First-principles data

Task: estimate the LDA+U result for Y2Ir3Ga [R-3m].
Answer: calculated E_gap 0.00 eV

Task: estimate the WC result for MgSnSe2 [P4/mmm] (m/n superlattice, m = 1, n = 1).
Answer: calculated E_gap 0.00 eV

Task: estimate the hybrid DFT (HSE06) result for RbBrCl2 [R-3m].
Answer: calculated E_gap 3.77 eV

As measured, ScNbO4 (monoclinic wolframite-type, P2/c) has a band gap of 4.8 eV (powder, UV-vis diffuse reflectance).
Q: What does mTASK give for ScNbO4 [P2_12_12]?
A: The calculated E_gap is 3.73 eV.

Q: What does DFT (r2SCAN) give for TaMoC2 [P-6m2] (m/n superlattice, m = 2, n = 2)?
A: The calculated E_gap is 0.00 eV.

Task: estimate the DFT (PBEsol) result for Ag4InBi [F-43m].
Answer: calculated E_gap 0.00 eV

Task: estimate the hybrid DFT (HSE06) result for Zr2HfGeO8 [P-1] (m/n superlattice, m = 2, n = 2).
Answer: calculated E_gap 5.78 eV

Task: estimate the HISS result for Hf4ZrTiN2 [Cmmm] (2 + 2 superlattice).
Answer: calculated E_gap 0.00 eV

When Mo2B (I4/mcm) is measured, the band gap is 0 eV (a metal, no gap).
Q: What does TM give for CuAl2-type Mo2B?
A: The calculated E_gap is 0.00 eV.

Q: What does DFT (r2SCAN) give for IrCd2Sn2 [P4/nbm] (m/n superlattice, m = 2, n = 2)?
A: The calculated E_gap is 0.00 eV.

Q: What does hybrid DFT (HSE06) give for SrLaCuSTe2 [Cmcm]?
A: The calculated E_gap is 1.36 eV.

Task: estimate the hybrid DFT (HSE06) result for FeCo2Ir2ZnGa2 [P4mm] (m/n superlattice, m = 1, n = 1).
Answer: calculated E_gap 0.00 eV

Task: estimate the DFT (PBEsol) result for AgHgAl2O4 [P-6m2].
Answer: calculated E_gap 0.00 eV

Experimentally, InSn (phase not stated) has a band gap of 0 eV (a metal, no gap).
Q: What does WC give for InSn [P4/mmm] (m/n superlattice, m = 1, n = 1)?
A: The calculated E_gap is 0.00 eV.

In the lab, CuScO2 (R-3m) shows an optical gap of 3.88 eV (3-layer polytype, powder, UV-vis absorption spectra).
Task: estimate the DSH result for delafossite CuScO2 [R-3m].
Answer: calculated E_gap 4.42 eV

Task: estimate the DFT (PBEsol) result for PuRh3B2 [P6/mmm].
Answer: calculated E_gap 0.00 eV

Task: estimate the DFT (r2SCAN) result for Zr2Co2Pd [Immm].
Answer: calculated E_gap 0.00 eV

Task: estimate the rVV10 result for LuScNi2Al4 [Amm2] (m/n superlattice, m = 1, n = 1).
Answer: calculated E_gap 0.00 eV

Task: estimate the hybrid DFT (HSE06) result for La2VWN4 [Pmmm] (m/n superlattice, m = 3, n = 3).
Answer: calculated E_gap 0.00 eV

Q: What does DFT-LDA give for Ni3Pt [I4/mmm]?
A: The calculated E_gap is 0.00 eV.

Task: estimate the rev-vdW-DF2 result for Au3Sn [Imm2].
Answer: calculated E_gap 0.00 eV

Measurements on SnSe2 (P-3m1) find a band gap of 1.0 eV.
Q: What does DD-RSH-CAM give for SnSe2 [I-42d]?
A: The calculated E_gap is 2.65 eV.

Q: What does LMBJ give for Ac2H2ClFI2 [R3m] (2 + 2 superlattice)?
A: The calculated E_gap is 1.96 eV.

Task: estimate the hybrid DFT (HSE06) result for TaCoMo [P-4m2] (2 + 2 superlattice).
Answer: calculated E_gap 0.00 eV

Q: What does hybrid DFT (HSE06) give for TiNbIr2SiGe [P-6m2] (m/n superlattice, m = 2, n = 2)?
A: The calculated E_gap is 0.00 eV.

Task: estimate the DFT (PBEsol) result for Nb2WAl [P4/mmm].
Answer: calculated E_gap 0.00 eV

Q: What does HISS+SOC give for WV2Re2Al [Imm2] (m/n superlattice, m = 1, n = 1)?
A: The calculated E_gap is 0.00 eV.

As measured, La2O3 (P-3m1) has a band gap of 6.0 eV (indirect, approximate).
Q: What does DD-r2SCANH+SOC give for hexagonal La2O3 [P-3m1]?
A: The calculated E_gap is 6.04 eV.

Q: What does r2SCAN50 give for Mg2Zn2SSe3 [Fmm2] (m/n superlattice, m = 3, n = 3)?
A: The calculated E_gap is 5.47 eV.

Q: What does DFT (r2SCAN) give for MnWO4 [P2/c] (remark: not the ground state)?
A: The calculated E_gap is 1.43 eV.

Q: What does HSEsol give for ordered Ba0.5Sr0.5S3 [C2] (m/n superlattice, m = 1, n = 1)?
A: The calculated E_gap is 2.14 eV.

Task: estimate the WC result for Ti4CdAu [P4/mmm] (m/n superlattice, m = 1, n = 1).
Answer: calculated E_gap 0.00 eV